DFT results

According to DFT-PBEsol, ordered Hg0.5Zn0.5S0.5Se0.5 (space group No. 156) has a lattice constant a of 4.049 Å, a lattice constant c of 20.22 Å, a density of 6.543 g/cm³, a mean distance to the nearest neighbour of 2.458 Å, a shortest distance from Se to its first shell of neighbours of 2.443 Å and a longest distance from Se to its first shell of neighbours of 2.628 Å. At the MACE-MPA-0 (machine-learned potential) level, In4Ga3P2As5 (space group No. 160) (+1.2% biaxial strain parallel to (0001)) shows an energy relative to the unstrained cell of 2.616 meV/atom and a mean in-plane stress, positive in tension of 1.304 GPa. At the DFT (LDA) level, VN (space group P63/mmc) (+1% biaxial strain in the (0001) plane) shows a calculated band gap of 0.00 eV. Experimentally, unstrained VN (NaCl type, Fm-3m) has a band gap of 0 eV (a metal, no gap). According to DFT-PBEsol, Ge2HfN4 (space group Pm) (+4.5% biaxial strain in the (010) plane, other dimensions held) has a mean distance to the nearest neighbour of 1.928 Å, a shortest distance from N to its first shell of neighbours of 1.895 Å and a longest distance from N to its first shell of neighbours of 2.164 Å. According to DFT-PBEsol, Mg4TiSiO8 (space group No. 216) has a formation energy of -2.88 eV/atom. According to DFT-PBEsol, orthorhombic PtSi ((001) biaxial strain, ε∥ = +2%, ε⊥ = 0) (remark: without LO-TO splitting) has a highest zone-center phonon frequency of 389 cm-1. At the DFT-PBE level, In3B3Sb5As (space group P3m1) shows a density of states within about 0.4 eV of the Fermi level of 0.417 states/eV per atom. According to DFT-r2SCAN, defect pyrochlore AgTaO3 (+2.4% biaxial strain parallel to (110)) (remark: doubtful) has an energy relative to the unstrained cell of 13.19 meV/atom. At the PET-OMat-S (machine-learned potential) level, bcc Fe (space group No. 229) (at 6 GPa) shows a volume of 10.8 Å³/atom. In experiments on Fe (Im-3m) at ambient pressure, the volume is 11.70 Å³/atom (8 K, diffraction). At the DFT-PBEsol level, L21 Ni2MnGa shows a density of states within about 0.2 eV of the Fermi level of 0.678 states/eV per atom, a mean Fermi velocity of 4.209 10⁵ m/s, a spin polarisation near the Fermi level of -31.28 % and a largest spin moment on one atom of 3.183 μB. Experiment gives it an ordered moment of 3.05 μB (for Mn, 220 K, powder neutron diffraction). At the DFT-PBEsol level, monoclinic Fe3Se4 (space group C2/m) (no spin) shows a density of states within about 0.4 eV of the Fermi level of 1.053 states/eV per atom. At the rev-vdW-DF2 level, TiSeTe (space group No. 187) ((0001) biaxial strain, ε∥ = +3%, ε⊥ = 0) shows a density of states within about 0.2 eV of the Fermi level of 0.591 states/eV per atom, an energy relative to the unstrained cell of 13.88 meV/atom and a mean in-plane stress, positive in tension of 3.090 GPa. At the DFT-PBE level, RhAgCu4 (space group No. 8) shows a mean distance from the Rh site to its 12 nearest neighbours of 2.683 Å. According to PET-OMat-S (machine-learned potential), Co2PtPd2Ni3 (space group No. 25) (sheared by +1.5% between the [001] and [100] axes) has an energy relative to the unstrained cell of 0.964 meV/atom and a shear stress of 1.617 GPa. According to Stillinger-Weber (force field), a sheet of WS2 (+0.8% biaxial strain in its plane) has a lowest optical phonon at the zone centre (negative if imaginary) of 276.5 cm⁻¹. According to rev-vdW-DF2, a sheet of Ge2SeTe (+1% biaxial strain in its plane) has an ionization energy of 4.59 eV. According to revPBE, TaIrCo2 (space group No. 123) (remark: without LO-TO splitting) has a highest zone-center phonon frequency of 228 cm-1. According to HSE06+D3(BJ), ordered Sn1.5Ge1.5N4 (space group No. 166) has a calculated smallest direct gap of 1.757 eV. According to DFT-PBEsol, LiAu (space group No. 166) has a volume of 15.4 Å³/atom. At the PET-OMat-S (machine-learned potential) level, In3PAsSb (space group Imm2) shows a formation energy of -0.16 eV/atom. According to DFT-PBEsol, NiSi2 (space group No. 225) has a bulk modulus of 159 GPa. According to AM05, Nb2Zr2N3 (space group I4/mmm) (+1.2% uniaxial strain along [110]) has a volume of 12.7 Å³/atom. At the mBJ level, PbZnSSe (space group No. 156) shows a hole mass (harmonic mean over directions) of 0.605 m_e. According to AM05, SiGe (space group Pmc21) has a formation energy of 0.02 eV/atom. According to SevenNet-l3i5 (machine-learned potential), ordered Ge0.5Si0.5C (space group No. 160) has a shear modulus (Hill average) of 123.3 GPa, a Young's modulus (Hill average) of 307.4 GPa, an elastic constant C11 of 408.6 GPa, an elastic constant C12 of 126.2 GPa, an elastic constant C13 of 77.74 GPa and an elastic constant C33 of 435.7 GPa. At the SevenNet-0 (machine-learned potential) level, CuAl (space group No. 123) (with the lattice vectors of TiAl) (remark: without LO-TO splitting) shows a highest zone-center phonon frequency of 96 cm-1. At the MACE-MPA-0 (machine-learned potential) level, NaFeO2 (space group C2/m) (remark: doubtful) shows a volume of 11.3 Å³/atom. When NaFeO2 (Pna21) is measured, the volume is 13.60 Å³/atom (diffraction). At the DFT-PBEsol level, TiVC2 (space group No. 74) (remark: doubtful: it includes the strain energy of another functional's geometry) shows an energy relative to the R-3m order of 12.71 meV/atom. According to rSCAN, Si2Sb2O (space group No. 139) has a density of states within about 0.2 eV of the Fermi level of 0.316 states/eV per atom. At the PET-MAD-S 1.6 (machine-learned potential) level, Al2SnWO8 (space group Cm) (remark: without LO-TO splitting) shows a highest zone-center phonon frequency of 1007 cm-1. According to WC, ordered Hf0.5Zr0.5N (space group No. 123) (+0.8% biaxial strain parallel to (001)) has a density of states within about 0.2 eV of the Fermi level of 0.311 states/eV per atom and a mean Fermi velocity of 10.04 10⁵ m/s. According to DFT-PBEsol, TiSiO4 (space group I41md) (-1.5% biaxial strain in the (100) plane) has a mean electron effective mass of 1.79 m_e.